[PBEsol] wurtzite ZnO (P63mc), +3.6% biaxial strain in the (0001) plane, other dimensions held: mean distance to the nearest neighbour = 2.017 Å, shortest distance from O to its first shell of neighbours = 2.017 Å, longest distance from O to its first shell of neighbours = 2.021 Å
[PBEsol] zircon-type LuVO₄, pressurized to 6 GPa: bulk modulus = 176 GPa; vs measured: LuVO4 (I41/amd): bulk modulus = 147 GPa (powder, high-pressure X-ray diffraction in methanol-ethanol)
[PBE+SOC] Cd₃SnTe₄ (P4/mmm): density of states within about 0.2 eV of the Fermi level = 0.288 states/eV per atom
[Stillinger-Weber (force field)] wurtzite CdSe, -3% (0001) biaxial strain: volume = 26.5 Å³/atom; vs measured: unstrained CdSe (P63mc): volume = 28.05 Å³/atom (diffraction)
[PBEsol] CoAl (P4/mmm), on the lattice of TaAl: Drude plasma energy (along c) = 5.790 eV, resistivity times mean free path, ρλ (mean over directions) = 7.827 10⁻¹⁶ Ω m², resistivity times mean free path, ρλ (in the basal plane) = 8.315 10⁻¹⁶ Ω m², resistivity times mean free path, ρλ (along c) = 7.006 10⁻¹⁶ Ω m²
[optB88-vdW] In₂GaN₃ (P-3m1), +1% (0001) biaxial strain: calculated band gap = 0.19 eV
[PBEsol] α-AlF₃ (R-3c), +1.5% (0001) biaxial strain (remark: without LO-TO splitting): top optical phonon = 698 cm-1
[PBEsol] fcc Pd, pressurized to 4 GPa: calculated band gap = 0.00 eV; vs measured: Pd (Fm-3m) at ambient pressure: band gap = 0 eV (a metal, no gap)
[r²SCAN] zinc-blende SiGe, ε_biax = -1.5% in the (001) plane, all other strains zero: mean electron mass = 0.26 m_e
[WC] CdZn2SSe2 (I-4m2) (remark: doubtful: it includes the strain energy of another functional's geometry): energy of formation = -0.66 eV/atom
[r²SCAN] TiMo₂CN₂ (P-6m2): density of states within about 0.2 eV of the Fermi level = 0.340 states/eV per atom
[PBEsol+D3(BJ)] Na₅Li₃Te₄ (P-43m): mean electron mass = 0.23 m_e
[PBEsol] ZrTiC (R3m): volume = 14.7 Å³/atom
[PBE] beta1-NiZn: volume = 12.1 Å³/atom; vs measured: volume = 12.19 Å³/atom (diffraction)
[PET-MAD-S 1.6 (machine-learned potential)] 3C-SiC, ε_[110] = +0.8%, uniaxial: mean lattice thermal conductivity at 300 K = 459.6 W/(m K), mean lattice thermal conductivity at 300 K with a single isotope of each element = 522.5 W/(m K); vs measured: unstrained SiC (β, F-43m): thermal conductivity = 4.9 W/(cm K)
[LDA] Ti (P6/mmm): density of states within about 0.2 eV of the Fermi level = 0.979 states/eV per atom, mean Fermi velocity = 2.452 10⁵ m/s
[PBEsol] löllingite-type RuAs₂ (remark: without LO-TO splitting): top optical phonon = 306 cm-1
[PBE] CsCl-type MgY, ε_[110] = +0.8%, uniaxial: density of states within about 0.2 eV of the Fermi level = 1.237 states/eV per atom, mean Fermi velocity = 2.912 10⁵ m/s
[PBEsol] half-Heusler ScNiSb, +1% (111) biaxial strain: volume = 18.6 Å³/atom
[PBEsol] rutile GeO2 (P42/mnm), at 3 GPa: lattice constant a = 4.406 Å, lattice constant c = 2.880 Å, density = 6.215 g/cm³, mean distance to the nearest neighbour = 1.881 Å, shortest distance from Ge to its first shell of neighbours = 1.881 Å, longest distance from Ge to its first shell of neighbours = 1.906 Å; vs measured: GeO2 (P42/mnm) at ambient pressure: a = 4.395, c = 2.859 Å (diffraction); GeO2 (tetragonal, P42/mnm) at ambient pressure: density = 6.24 g/cm³
[AM05] B2 RhAl (Pm-3m): volume = 13.1 Å³/atom
[LAK] Si₂CSn (Fmm2), ε_[001] = +1%, uniaxial: volume = 19.2 Å³/atom
[GW (G0W0 from PBE)] CuAu-ordered Ga₂PAs, +0.75% (001) biaxial strain: calculated band gap = 1.63 eV; vs measured: unstrained GaP0.5As0.5 (alloy, F-43m): band gap = 2.05 eV
[HSE06] antifluorite Na2S (Fm-3m), at 1.5 GPa: calculated smallest direct gap = 3.714 eV
[RPBE] VWCO (R3m): density of states within about 0.2 eV of the Fermi level = 0.434 states/eV per atom, mean Fermi velocity = 4.049 10⁵ m/s
[PBEsol] AuCuIn (F-43m): volume = 19.6 Å³/atom
[PET-OMAD-S (machine-learned potential)] WMo₂Ru (Fm-3m) (remark: without LO-TO splitting): top optical phonon = 183 cm-1
[PET-OMAD-S (machine-learned potential)] NbSiC₂ (R3m): lowest optical phonon at the zone centre (negative if imaginary) = 139.9 cm⁻¹
[EAM (force field)] hexagonal close-packed Re, ε_biax = +3% in the (10-10) plane, all other strains zero (remark: without LO-TO splitting): top optical phonon = 226 cm-1
[PBEsol] W (Im-3m), -2% biaxial strain in the (111) plane: lattice constant a = 3.133 Å, density = 19.88 g/cm³, mean distance to the nearest neighbour = 2.689 Å, shortest distance from W to its first shell of neighbours = 2.689 Å, longest distance from W to its first shell of neighbours = 2.784 Å, strain normal to the (111) plane = 1.896 %; vs measured: unstrained W (Im-3m): density = 19.3 g/cm³ (bulk); unstrained W (bcc, Im-3m): a = 3.16 Å (298 K)
[RPBE] TiTaB2 (P4/mmm), on the lattice of TiTaC2: density of states within about 0.2 eV of the Fermi level = 0.297 states/eV per atom, mean Fermi velocity = 7.655 10⁵ m/s
[GFN1-xTB (tight binding)] wurtzite GaN, pressurized to 4 GPa: volume = 12.5 Å³/atom; vs measured: GaN (P63mc) at ambient pressure: volume = 11.52 Å³/atom (diffraction)